Simulation summary

zinc-blende mercury(II) selenide [F-43m], +1.5% biaxial strain in the (001) plane; Stillinger-Weber (force field) (remark: without LO-TO splitting); top zone-centre optical mode: 215 cm⁻¹ [experiment: unstrained HgSe (F-43m): highest zone-centre phonon 132 cm⁻¹ (far-infrared reflectivity)]
Al<sub>2</sub>PAs [R3m], +0.75% biaxial strain in the (11-20) plane; GFN1-xTB (tight binding); cell volume per atom: 22 Å³/atom
Sc<sub>3</sub>In<sub>2</sub>N<sub>5</sub> [I4/mmm]; HSE03; calculated band gap: 1.3 eV
ZrP [Fm-3m]; SevenNet-0 (machine-learned potential); bulk modulus B: 144 GPa
In7P5As2 [Imm2], Imm2 order with 48% unlike pairs; PBE+D3; ΔE<sub>f</sub>: -0.3 eV per atom
Ca2RuSnO6 [P4/mmm], on the lattice of Pb2RuSnO6; DFT (PBE); total magnetic moment per atom: 0.2 μ_B/atom
Rh2O3(II)-type diindium trioxide; DFT (r2SCAN) (remark: doubtful: it includes the strain energy of another functional's geometry); ΔE<sub>f</sub>: -1.8 eV per atom [experiment: In2O3 (cubic, Ia-3): formation enthalpy -925.79 kJ/mol (298.15 K)]
gamma-molybdenum monocarbide [P-6m2], at 9 GPa; DFT (PBE); relative volume variation: -2.437 %
Tc<sub>2</sub>N [P6<sub>3</sub>/mmc]; DFT (PBE); calculated band gap: 0.0 eV
GeSn<sub>3</sub>O<sub>8</sub> [Cmmm]; MACE-MPA-0 (machine-learned potential); cell volume per atom: 12 Å³/atom
HfTiMo<sub>2</sub> [P2/m], at 4.5 GPa; BLYP; density of states within about 0.2 eV of the Fermi energy: 1.090 states/eV per atom
Hf<sub>2</sub>TiN<sub>2</sub> [R3m]; DFT (PBE); ΔE<sub>f</sub>: -1.4 eV per atom
CoCuAl [F-43m]; DFT (LDA); density of states within about 0.2 eV of the Fermi energy: 0.998 states/eV per atom; mean Fermi velocity ⟨v<sub>F</sub>⟩: 2.669 10⁵ m/s; spin polarisation of the electronic states near the Fermi level: -34.81 %; maximum atom-resolved spin moment: 0.526 Bohr magnetons
InGa<sub>4</sub>BN<sub>6</sub> [P3m1]; GFN1-xTB (tight binding) (remark: without LO-TO splitting); top zone-centre optical mode: 966 cm⁻¹
ScGe<sub>2</sub>SbTe<sub>5</sub> [P3m1]; DFT (LDA) (remark: doubtful: the gap is so narrow that the bands may be inverted); directional harmonic mean hole mass ⟨1/m<sub>h</sub>*⟩⁻¹: 0.088 m_0
V7WCN5 [Amm2], +3.6% shear strain between [100] and [010]; SevenNet-0 (machine-learned potential); E(ε) − E(0): 4.725 meV atom⁻¹; shearing stress: 4.249 GPa
Ge2Sc2Te5 [P-3m1]; DFT (LDA); cell volume per atom: 27 Å³/atom
GeVCSn [P3m1]; DFT (LDA); density of states within about 0.2 eV of the Fermi energy: 0.924 states/eV per atom; mean Fermi velocity ⟨v<sub>F</sub>⟩: 1.899 10⁵ m/s; spin polarisation of the electronic states near the Fermi level: -28.21 %; maximum atom-resolved spin moment: 0.432 Bohr magnetons
Ga<sub>4</sub>Al<sub>2</sub>P<sub>3</sub>As<sub>3</sub> [Pm]; PET-OMat-S (machine-learned potential); cell volume per atom: 22 Å³/atom
GeSi<sub>3</sub>O<sub>8</sub> [Fmm2]; rigid-ion Morse (force field); cell volume per atom: 19 Å³/atom
MoGeSi [I4mm], +1.5% uniaxial strain along [001]; DFT (PBE); density of states within about 0.2 eV of the Fermi energy: 0.151 states/eV per atom; mean Fermi velocity ⟨v<sub>F</sub>⟩: 4.386 10⁵ m/s; E(ε) − E(0): 3.409 meV atom⁻¹; σ (uniaxial, tension positive): 4.640 GPa
YGaAlN3 [Cm], +3% uniaxial strain along [100]; DFT (PBEsol) (remark: doubtful); directional harmonic mean hole mass ⟨1/m<sub>h</sub>*⟩⁻¹: 1.327 m_0
GeSiO<sub>4</sub> [P6<sub>3</sub>]; DFT (PBEsol); calculated minimum vertical band gap: 4.422 eV
PtPdSe<sub>2</sub>S<sub>2</sub> [P-1]; rev-vdW-DF2; maximum first-shell bond length around sulfur: 2.368 angstrom